Calculated properties

Calculations on WTeMo₂O₁₂ [P4] (under biaxial strain of -2.25% in the (100) plane) with PET-OMat-S (machine-learned potential) yield a volume of 13.2 Å³/atom. With DFT (PBEsol), we obtain for Ge₂SnSiO₈ [P1] a unit cell dimension a of 5.174 Å, a lattice parameter b of 5.217 Å, a length of lattice vector c of 8.749 Å, a theoretical density of 3.391 g cm⁻³, an average nearest-neighbor distance ⟨d_NN⟩ of 1.716 Å and a shortest Sn–X distance (X in the first shell) of 1.934 Å. With MACE-MPA-0 (machine-learned potential), we obtain for HfCuPbO₄ [I4mm] a C11 of 207.7 GPa, a C12 of 147.1 GPa, a C13 of 22.44 GPa, a C33 of 37.02 GPa and a C44 of -9.24 GPa. With DFT (PBE), we obtain for NiPt₂Co [Cm] (-1.5% axial strain in the [100] direction) a net magnetic moment μ of 0.80 μB/atom. With PBE+D3(BJ), we obtain for ordered WSe₀.₅Te₁.₅ [P3m1] (at 6 GPa) a unit cell dimension a of 3.365 Å, a length of lattice vector c of 12.95 Å, a theoretical density of 10.85 g cm⁻³ and an average nearest-neighbor distance ⟨d_NN⟩ of 2.638 Å. With PET-MAD-S 1.6 (machine-learned potential), we obtain for Pt₄S₄SeTe₃ [R3m] a volume of 24.3 Å³/atom. Calculations on marcasite-type iron diselenide with DFT (PBEsol) yield a theoretical density of 7.453 g cm⁻³, an average nearest-neighbor distance ⟨d_NN⟩ of 2.328 Å, a unit cell dimension a of 4.722 Å, a lattice parameter b of 5.689 Å, a length of lattice vector c of 3.546 Å and an average Se-site bond length (4 nearest neighbors) of 2.394 Å. When it is measured, the density is 7.05 g/cm³ (marcasite, from X-ray cell) and a = 4.8, b = 5.782, c = 3.583 Å (diffraction, on the paper's own axes). Calculations on SbB3P4 [R3m] (at 3 GPa) with DFT (PBE) yield a unit cell dimension a of 3.168 Å, a length of lattice vector c of 39.74 Å, a theoretical density of 4.010 g cm⁻³ and an average nearest-neighbor distance ⟨d_NN⟩ of 2.024 Å. With HSE06@PBE, we obtain for GeZrO₄ [P4̄m2] a calculated direct band gap of 2.364 eV. With B3LYP, we obtain for yttrium chromite (YCrO₃) [R3̄c] (under biaxial strain of -1.5% in the (0001) plane) a calculated direct band gap of 4.484 eV and a largest local spin magnetic moment μ_spin of 2.343 μ_B. When unstrained YCrO3 (orthorhombic perovskite, Pnma) is measured, the ordered moment is 3 μB (for Cr, neutron diffraction). Calculations on RbNaH2O2 [Pm] with MACE-MPA-0 (machine-learned potential) yield an enthalpy of formation of -1.39 eV per atom. Calculations on half-Heusler BiNiY [F4̄3m] with DFT (PBE) yield a volume of 22.8 Å³/atom. With PBE+U, we obtain for Ni₂FeCu₃O₆ [C2/m] a unit cell dimension a of 5.252 Å, a lattice parameter b of 9.090 Å, a length of lattice vector c of 5.976 Å and a β angle of the conventional unit cell of 107.1 deg. With r2SCAN meta-GGA, we obtain for Ni₂PtFe [F4̄3m] (remark: doubtful) an average DOS within approximately ±0.2 eV of the Fermi level of 2.210 states/eV per atom and a mean carrier speed at the Fermi energy of 1.670 10⁵ m/s. With PET-OMat-S (machine-learned potential), we obtain for Ga₃PNSb [Imm2] a bulk modulus B of 73 GPa. With rigid-ion Morse (force field), we obtain for ZrNiLi₂O₄ [C2/m] (remark: without LO-TO splitting) a highest optical phonon frequency at Γ of 786 cm-1. With DFT (PBEsol), we obtain for MoCrN₂ [P3m1] (under biaxial strain of -1.5% in the (0001) plane) an average DOS within approximately ±0.2 eV of the Fermi level of 0.520 states/eV per atom, an E_strain of 9.946 meV/atom and an average in-plane stress (σ_xx + σ_yy)/2 (tensile > 0) of -11.99 GPa. With DFT (PBEsol), we obtain for Pb [Fm-3m] (at 2 GPa) an average DOS within approximately ±0.2 eV of the Fermi level of 0.478 states/eV per atom, a mean carrier speed at the Fermi energy of 14.68 10⁵ m/s, a free-carrier plasma energy averaged over all directions of 9.797 eV and a ρ × λ (directional average) of 7.708 10⁻¹⁶ Ω m². When Pb (Fm-3m) at ambient pressure is measured, the plasma energy is 7.36 eV (from a Drude fit to permittivity). Calculations on bronze-phase titanium dioxide with HSE06 hybrid DFT yield a calculated energy gap of 4.30 eV. In the lab, TiO2 (C2/m) shows a band gap of 3.0 eV (TiO2 (B), n-type). With rev-vdW-DF2, we obtain for GeSSe [P3m1] a volume of 21.7 Å³/atom. Calculations on CdZn4S5 [R3m] with DFT (PBE) yield a volume of 21.0 Å³/atom. Calculations on WTiO4 [Cmmm] with PET-OMat-S (machine-learned potential) (remark: doubtful: it relaxed to a cell whose proportions differ from the given one's by over 8%) yield a lowest zone-center optical phonon frequency (negative if imaginary) of -248.8 cm-1. Calculations on CuAl₂ [P3̄m1] (+2.4% (0001) biaxial strain, out-of-plane dimension fixed) with DFT-LDA yield a calculated energy gap of 0.00 eV. Experiment gives unstrained CuAl2 (CuAl2 type, I4/mcm) a band gap of 0 eV (a metal, no gap). Calculations on rocksalt mercury sulfide [Fm3̄m] with DFT (PBEsol) yield a bulk modulus B of 82 GPa. When HgS (phase not stated) is measured, the bulk modulus is 68.6 GPa. With DFT (PBE), we obtain for AlInCu₂O₄ [P2/m] (under biaxial strain of -2.4% in the (001) plane) a unit cell dimension a of 5.343 Å, a lattice parameter b of 3.029 Å, a length of lattice vector c of 6.084 Å, a theoretical density of 5.879 g cm⁻³, an average nearest-neighbor distance ⟨d_NN⟩ of 1.908 Å and a shortest O–X distance (X in the first shell) of 1.857 Å. Calculations on Mg4SnSiO8 [P2/m] (at 6 GPa) with DFT (PBE) yield an electron band mass of 0.36 m₀. With DFT (PBE), we obtain for a sheet of Ga2SSeTe (on the lattice of Sb2SSeTe) an average DOS within approximately ±0.2 eV of the Fermi level of 0.454 states/eV per atom. Calculations on K₃Cl₂Br [P3̄m1] (under biaxial strain of -1% in the (0001) plane) with SCAN yield a calculated energy gap of 5.22 eV. Calculations on wurtzite AlSb [P63mc] (-1.5% biaxial strain in the (0001) plane) with DFT (PBE) yield an electron band mass of 0.29 m₀. When unstrained AlSb (F-43m) is measured, the electron mass is 0.39 m_e (300 K). Calculations on ordered SnSe₀.₅Te₀.₅ [R3̄m] with MACE-MPA-0 (machine-learned potential) yield a volume of 30.1 Å³/atom. With PET-OMat-S (machine-learned potential), we obtain for LaYPt4Ga4 [P4mm] (-1% biaxial strain in the (001) plane) an E_strain of 0.871 meV/atom and an average in-plane stress (σ_xx + σ_yy)/2 (tensile > 0) of -0.791 GPa. With PBE+D4, we obtain for Li₂NaF₃ [P2₁/m] an electron band mass of 0.74 m₀.